DFT results

We ran PBE on ZrGeTe [P4/nmm] (no spin) and found that its E_f is -0.80 eV/atom.
When UCo2Ga2 [#139] is calculated with r²SCAN, the E_f is -0.21 eV/atom.
We ran r²SCAN on SnS [#198] and found that its E_f is -0.45 eV/atom. In the lab, SnS (Pnma) shows a formation enthalpy of -100 kJ/mol.
We ran PBE on BaLaDyMgSe2S3 [#36] and found that its E_f is -1.93 eV/atom.
When LiVO2 [#8] is calculated with PBE, the E_f is -2.28 eV/atom.
We ran r²SCAN on Ag3Cu2Au3S4 [#166] and found that its E_f is -0.15 eV/atom.
We ran r²SCAN on ordered Sn0.5Si0.5O2 [#141] (ISPIN = 1) and found that its E_f is -2.30 eV/atom.
We ran r2SCAN+U on Tl2ScMoF6 [#225] and found that its E_f is -2.60 eV/atom.
We ran r²SCAN on HfPtSi [#189] and found that its E_f is -1.10 eV/atom.
When KCu2Se2 [#139] is calculated with rev-vdW-DF2, the E_f is -0.54 eV/atom.
When KBaRuO4 [Cmcm] is calculated with r²SCAN, the E_f is -1.91 eV/atom.
We ran r²SCAN on Co4Be3P [#1] and found that its E_f is -0.21 eV/atom.
We ran r²SCAN on Li4Zn2Fe3S7 [C2] and found that its E_f is -0.92 eV/atom.
We ran r²SCAN on olivine-type Mn2SiS4 and found that its E_f is -0.97 eV/atom.
We ran r2SCAN+D4 on SiHBr3·H2O [#1] and found that its E_f is -0.78 eV/atom.
When Eu2Ir2Sn [Cmmm] is calculated with r²SCAN, the E_f is -0.58 eV/atom.